Computed values

Calculations on the Ni-Pd-Zn-Al compound NiPd2ZnAl2 [Pmc2_1, orthorhombic] with r2SCAN, from the optical spectrum yield a plasma energy of the free electrons of 5.88 eV.
Calculations on the yttrium germanide YGe3 [Cmmm, orthorhombic] with r2SCAN, from the optical spectrum yield a plasma energy of the free electrons of 5.03 eV.
Calculations on the cesium neodymium copper telluride CsNdCuTe3 [Cmcm, orthorhombic] (wavelength: 1550, thickness: 10) with r2SCAN, from the optical spectrum yield a plasma energy of the free electrons of 1.80 eV.
Calculations on MgCu2 [P63/mmc] with r2SCAN, from the optical spectrum yield a plasma energy of the free electrons of 6.37 eV.
With r2SCAN, from the optical spectrum, we obtain for Cs3Au7 [Cmmm] a plasma energy of the free electrons of 2.92 eV.
Calculations on zirconium(III) nitride [P6_3/mmc, hexagonal] with r2SCAN+rVV10, from the optical spectrum yield a plasma energy of the free electrons of 5.15 eV. Measurements on ZrN (Fm-3m) find a plasma energy of 7.66 eV (film, 295 K, Drude-Lorentz fit to published optical spectra).
With r2SCAN, from the optical spectrum, we obtain for the potassium barium nitride K3Ba2N [P-3m1, trigonal] a plasma energy of the free electrons of 3.08 eV.
With r2SCAN+rVV10, from the optical spectrum, we obtain for the zirconium aluminum carbide Zr3Al3C5 [P6_3/mmc, hexagonal] a plasma energy of the free electrons of 3.47 eV.